Calculated properties

compound, space group, experimental value, theory, "bandgap (r2SCAN, SOC not included) [eV]"
C7H4N4S, P21/c, -, DFT (r2SCAN), 2.96
KLa5C2Cl10, P2_1/c, -, DFT (r2SCAN), 2.23
K7Au3O2, I4/mmm, -, DFT (r2SCAN), 0.82
strontium magnesium tungstate (Sr2MgWO6), C2/m, "Sr2MgWO6 (I4/m): optical gap 3.6 eV (onset of absorption, approximate)", DFT (r2SCAN), 3.45
CdAlBO4, I-4, -, DFT (r2SCAN), 3.71
Sr3Al2Bi4, C2/c, -, DFT (r2SCAN), 0.55
CsZn2HP2O8, Cmce, -, DFT (r2SCAN), 4.71
defect chalcopyrite zinc indium telluride, -, "band gap 1.4 eV (indirect, photoconductivity)", DFT (r2SCAN), 1.40
C12H20N4O12P4, P-1, -, DFT (r2SCAN), 3.78
C7H7BrN2O, P-1, -, DFT (r2SCAN), 2.66
Ba3Al2HfO8, P-3m1, -, DFT (r2SCAN), 4.61
CsNa2Cd2Cl7, I4/mmm, -, DFT (r2SCAN), 3.14
NaSr2AcS4, P2/m, -, DFT (r2SCAN), 2.27
K5NpO4(O2)2, I-4, -, DFT (r2SCAN), 1.41
ZnSnGe2Cl8, P-1, -, DFT (r2SCAN), 3.22
Na4Sr3As4, Immm, -, DFT (r2SCAN), 0.14
lithium orthoniobate (Li3NbO4), C2/m, -, DFT (r2SCAN), 2.86
BaAcAsTe, R3m, -, DFT (r2SCAN), 1.17
LaH(CN2), P2_1/m, -, DFT (r2SCAN), 3.44
rhodium(III) iodide (RhI3), R-3, RhI3 (C2/m): optical gap 1.2 eV (powder), DFT (r2SCAN), 1.23
Cs4RbNaBi2, P-6m2, -, DFT (r2SCAN), 0.16
Pb2ZrTiO6, P4mm, -, DFT (r2SCAN), 2.09
K3GeF7, P4/mbm, -, DFT (r2SCAN), 5.85
La2AuAlSe5, Cmc2_1, -, DFT (r2SCAN), 1.43